1. ZrCo2Si2 (I4/mmm), (100) surface, film 7.4 angstroms in thickness: DFT (PBEsol) work function 4.59 eV
2. PbSO3 (P21/m): HSE06@PBE computed band gap 4.37 eV
3. PbFCl (Pmmn), neutral Cl vacancy, under -2% of biaxial strain in the (100) plane, 24-atom cell: DFT (PBEsol) net spin moment of the cell 1 μB, largest spin moment on one atom 0.027 μB
4. Sn5SSe4 (R-3m): PET-OMAD-S (machine-learned potential) volume 25.7 Å³ per atom
5. Ga2ZnP2I2, 2D slab: optB88-vdW electron affinity 3.86 eV
6. GaAlIn2S6 (R3): DFT (PBE) density 4.232 g/cm³, mean distance to the nearest neighbour 2.441 Å, lattice constant a 6.408 Å, lattice constant c 17.17 Å, mean distance from Ga to its 6 nearest neighbours 2.536 Å, mean distance from Al to its 6 nearest neighbours 2.464 Å
7. gallium phosphide: WC volume 20.6 Å³ per atom [experiment: volume = 20.24 Å³/atom (diffraction)]
8. yttrium orthoaluminate, thin film exposing the (11-20) face, film thickness ~11 Å, plane indexed on the ordered lattice, Se replacing the outermost O atoms: HSE06@PBE computed smallest direct gap 3.878 eV
9. LiCuIn2Te4 (I-4), neutral Li-on-Cu antisite, under +2% of biaxial strain in the (001) plane, 32-atom cell: HSE06 hybrid DFT computed widest gap near the Fermi level 1.642 eV, computed gap between filled and empty levels 1.642 eV
10. SnGeTe2 (P4/mmm), (110) surface, film 9.2 angstroms in thickness: DFT (PBEsol) surface energy 0.28 J/m²
11. Mo2NbS3Se3 (Cm), 2D slab, 2-layer: PBE+D3(BJ) density of states within about 0.2 eV of the Fermi level 0.439 states/eV per atom
12. GeSi3 (P3m1), neutral missing Si atom (site 6 of 12), 48-atom supercell: r2SCAN+rVV10 (remark: doubtful) net spin moment of the cell 0.217 μB, largest spin moment on one atom 0.030 μB
13. cubic antiperovskite Ca3GeO (Pm-3m): DFT (PBE) bulk modulus 57 GPa
14. TiHfSi2O8 (Cmmm), neutral interstitial F atom, supercell size: 24 atoms, reference: pure elements: SevenNet-l3i5 (machine-learned potential) defect formation energy 0.49 eV
15. HfZrN2 (P-6m2), (11-20) surface, 7.9 Å film: PET-OMat-S (machine-learned potential) surface energy 1.94 J/m²
16. LaAu2 (P6/mmm), (10-11) surface, 13.5 Å film: DFT (PBEsol) surface energy 0.85 J/m²
17. B2AsSb (P3m1), (11-20) surface, 3.6 Å film: DFT (PBEsol) computed smallest direct gap 1.007 eV
18. ferroelectric orthorhombic zirconia: SevenNet-l3i5+D3(BJ) (machine-learned potential) energy of formation -3.39 eV per atom [experiment: ZrO2 (α, P21/c): formation enthalpy = -1094 kJ/mol, or -3.7799 eV/atom (298 K)]
19. orthorhombic bismuth selenide (Pnma), (001) surface, film 11.4 angstroms in thickness: DFT (PBE) ionization potential 5.52 eV
20. AlAg (R-3m): PW91 density of states within about 0.2 eV of the Fermi level 0.347 states/eV per atom
21. Tl4O3 (P2_1/m), 2D slab, 1-layer: rev-vdW-DF2 (remark: doubtful) hole mass (harmonic mean over directions) 0.413 m_e
22. WMo3 (Cmmm), Ta substituting for Mo (next to 8 Mo), 16.7% Ta: DFT (PBEsol) lattice constant a 3.156 Å, lattice constant b 4.459 Å, lattice constant c 8.926 Å, mean distance from the doped site to its 8 nearest neighbours 2.749 Å, change in volume per atom 1.565 %
23. YCs, thin film exposing the (10-10) face, ~8 Å thick, outermost Cs replaced by Rb: DFT (PBEsol) work function 2.34 eV
24. MoSeTe (P-3m1), 2D slab, 3-layer: GLLB-SC mean electron mass 0.58 electron masses
25. Sn4Pt (Ccce): r2SCAN meta-GGA density of states within about 0.2 eV of the Fermi level 0.273 states/eV per atom
26. SnTiP2N6 (Imm2): DFT (PBE) density 3.804 g/cm³, mean distance to the nearest neighbour 1.724 Å, lattice constant a 5.436 Å, lattice constant b 5.824 Å, lattice constant c 8.618 Å, mean distance from Ti to its 5 nearest neighbours 1.991 Å
27. Ni3Fe2 (C2/m): DFT (PBEsol) lattice constant a 8.199 Å, lattice constant b 2.472 Å, lattice constant c 6.070 Å, density 8.916 g/cm³, mean distance to the nearest neighbour 2.448 Å, β of the conventional cell 119.4 °
28. Al6PAs3Sb2 (P1), Sn on the As site (site 3 of 3), substitution level 1/6: SevenNet-0+D3(BJ) (machine-learned potential) substitution energy 1.46 eV
29. Ge3Si2C (P3m1), Al on the Si site (next to 4 Ge), substitution level 1/8: LAK (remark: doubtful: it includes the strain energy of another functional's geometry) substitution energy 0.50 eV
30. ZnHgSSe (P3m1), (11-20) surface, film 8.1 angstroms in thickness: DFT (PBEsol) electron affinity 4.47 eV
31. t-hafnium oxide, (100) surface, film 3.6 angstroms in thickness: rev-vdW-DF2 ionization potential 6.42 eV
32. Al2GaInN4 (P3m1), (11-20) surface, film 4.9 angstroms in thickness: DFT (PBE) ionization potential 5.24 eV